{"formula": "chromium tin oxide (Cr₃Sn₂O₉)", "sg": "Cc", "xc": "PBE+U", "E_form [eV per atom]": -1.79}
{"formula": "HfMoAs4", "sg": "Cm", "xc": "MS2", "remark": "doubtful: it includes the strain energy of another functional's geometry", "E_form [eV per atom]": -0.55}
{"formula": "B₇InN₈", "sg": "Cmm2", "xc": "PBE+D3(BJ)", "E_form [eV per atom]": -0.75}
{"formula": "indium gallium aluminum antimonide (InGa₃Al₂Sb₆)", "sg": "P3m1", "xc": "MACE-MPA-0 (machine-learned potential)", "E_form [eV per atom]": -0.15}
{"formula": "indium gallium arsenide (In₂GaAs₃)", "sg": "Imm2", "xc": "vdW-DF2", "remark": "doubtful: it includes the strain energy of another functional's geometry", "E_form [eV per atom]": -0.17}
{"formula": "Ti-V-Mn-Zn compound Ti₂VMn₂Zn₃", "sg": "Amm2", "xc": "MACE-MPA-0 (machine-learned potential)", "E_form [eV per atom]": -0.08}
{"formula": "Cd₇S₂Se₅", "sg": "Immm", "case": "Immm chemical order, 43% hetero-pairs", "xc": "PBE", "E_form [eV per atom]": -0.47}
{"formula": "tin(II) oxide", "sg": "F4̄3m", "measured": "SnO (P4/nmm): formation enthalpy = -285.8 kJ/mol (298 K, Barin thermochemical tables)", "xc": "r2SCAN+rVV10", "remark": "doubtful: it includes the strain energy of another functional's geometry", "E_form [eV per atom]": -0.84}
{"formula": "rhenium ditelluride", "sg": "Pa3̄", "xc": "LDA", "remark": "doubtful: it includes the strain energy of another functional's geometry", "E_form [eV per atom]": 0.27}
{"formula": "cesium sodium cobalt oxide (CsNaCoO₂)", "sg": "Cccm", "xc": "PBE+U", "E_form [eV per atom]": -1.37}
{"formula": "Ir-Co-Al compound IrCoAl₂", "sg": "P2₁", "xc": "LDA", "remark": "doubtful: it includes the strain energy of another functional's geometry", "E_form [eV per atom]": -0.64}
{"formula": "As₂CCa₆Te", "sg": "P4/mmm", "xc": "MS2", "remark": "doubtful: it includes the strain energy of another functional's geometry", "E_form [eV per atom]": -0.30}
{"formula": "palladium chromium oxide (PdCrO₂)", "sg": "C2/m", "xc": "SCAN", "remark": "doubtful: it includes the strain energy of another functional's geometry", "E_form [eV per atom]": -1.82}
{"formula": "NbMnB", "sg": "Fmmm", "xc": "r2SCAN", "remark": "doubtful: it includes the strain energy of another functional's geometry", "E_form [eV per atom]": -0.16}
{"formula": "Al₃B₅N₈", "sg": "Pmm2", "xc": "LAK", "remark": "doubtful: it includes the strain energy of another functional's geometry", "E_form [eV per atom]": -1.02}
{"formula": "lithium chromium fluoride (Li₅CrF₈)", "sg": "R3̄m", "xc": "PBE+U", "E_form [eV per atom]": -3.17}